Simulation summary

Q: What does DFT-r2SCAN give for Pa3Si in I4/mmm?
A: The theoretical density is 13.79 g/cm³, the decomposition energy (negative if stable) is 42 meV per atom, the crystal binding energy relative to isolated atoms is 6.23 eV per atom and the density of states at the Fermi level is 1.24 per eV per atom.

Task: estimate the DFT-r2SCAN result for Mn32Co31 in Im-3m.
Answer: magnetic moment 2.03 Bohr magnetons per atom

Q: What does DFT-r2SCAN give for Ac2ScAlO6 in R-3?
A: The cell volume per atom is 12.6 Å³/atom.

Task: estimate the DFT-r2SCAN result for a neutral O vacancy in Pb3Sc4O12 in P-1.
Answer: change in total supercell magnetisation on introducing a vacancy 0.00 μ_B

Q: What does DFT-r2SCAN give for Sn2(AsO4)(PO4)(OH)2·2H2O in P-1?
A: The K_0 is 52 GPa.

Task: estimate the DFT-r2SCAN result for LuY2Ni(0 1 0) surface in Pnma (remark: on (010), C next to Y, H to Lu and Y).
Answer: CH4 dissociated-state energy with the fragments next to each other (r2SCAN meta-GGA) -1.32 eV

Task: estimate the DFT-r2SCAN result for WP in I4_1md.
Answer: shear elastic modulus 129 GPa and tensile modulus 332 GPa

Q: What does rev-vdW-DF2 give for Co4CuGa9Ge2 in P2?
A: The cell volume per atom is 15.4 Å³/atom.

Q: What does RPBE give for rock salt ScS in Fm-3m (compare: structure)?
A: The RPBE equilibrium volume is 18.27 Å³/atom and the formation energy computed using the RPBE functional is -1.759 eV per atom.
As measured, it has a volume of 17.23 Å³/atom (diffraction) and a formation enthalpy of -413 kJ/mol (powder, 298 K, mass-loss Knudsen effusion).

Task: estimate the r²SCAN+rVV10 result for Be6BPO4N4 in P-42m.
Answer: theoretical density 3.21 g/cm³, decomposition energy (negative if stable) 40 meV per atom and crystal binding energy relative to isolated atoms 6.09 eV per atom

Task: estimate the DFT-r2SCAN result for KLaMgTeO6 in R3.
Answer: theoretical density 5.69 g/cm³, decomposition energy (negative if stable) -4 meV per atom and crystal binding energy relative to isolated atoms 4.98 eV per atom

Q: What does r²SCAN+rVV10 give for Ga2SnBi2(0 0 1) surface in I4/mmm?
A: The specific surface energy is 0.40 J m⁻².

Q: What does DFT-r2SCAN give for Ru2PdPt in P2/m?
A: The formation enthalpy is 0.02 eV per atom.

Q: What does r²SCAN+rVV10 give for Al7P5Se3 in P3m1?
A: The cell volume per atom is 21.8 Å³/atom.

Q: What does DFT-r2SCAN give for KAgV2F12 in R-3?
A: The cell volume per atom is 13.3 Å³/atom.

Task: estimate the DFT-r2SCAN result for PdCu3 in I4/mmm.
Answer: shear elastic modulus 51 GPa and tensile modulus 139 GPa